Simulation summary

* CuInSSe in I212121, -2.25% uniaxial strain along [001]: HSE06 theoretical smallest direct gap 1.037 eV, energy difference ΔE with respect to the unstrained lattice 1.548 meV/atom, longitudinal stress in uniaxial tension (+) or compression (−) -0.936 GPa; vs experimental value: unstrained CuInSSe (alloy, I-42d): band gap = 1.2 eV
* Sc2CH2 in P-3m1, -0.5% biaxial strain in the (0001) plane: PBEsol volume 10.4 Å³ per atom
* Ga2AlN2Sb in P3m1: r²SCAN density of states within about 0.2 eV of the Fermi energy 0.172 states/eV per atom
* Rb2CaMgF6 in Fm-3m: rev-vdW-DF2 theoretical E_gap 6.79 eV
* B2PSb in C2/m: PBEsol density of states within about 0.2 eV of the Fermi energy 0.384 states/eV per atom, mean Fermi velocity ⟨vF⟩ 10.06 10⁵ m/s
* Ta4CuAu2 in Cmmm: r2SCAN+rVV10 volume 16.6 Å³ per atom
* IrPt2Ag in Pmmm: r²SCAN (remark: without LO-TO splitting) ω_max(Γ) 188 cm^-1
* PbZn2SeTe2 in Cm: MACE-MPA-0 (machine-learned potential) (remark: without LO-TO splitting) ω_max(Γ) 191 cm^-1
* ScTiIr2 in Cmmm, on the lattice of ScHfIr2: mBEEF density of states within about 0.2 eV of the Fermi energy 0.616 states/eV per atom, mean Fermi velocity ⟨vF⟩ 3.925 10⁵ m/s
* Cd3Se2Te in Pmm2: PET-OMat-S (machine-learned potential) directionally averaged lattice thermal conductivity κL at 300 K 3.908 W/m·K, orientation-averaged phonon thermal conductivity at 300 K for isotopically pure material 3.951 W/m·K
* Mg2ScAl in P4/mmm: HSE06 single-crystal elastic constant C44 54.32 GPa
* Sc5In3N8 in Immm: PBEsol lowest optical-branch frequency at the BZ center (negative for an imaginary mode) 114.3 cm^-1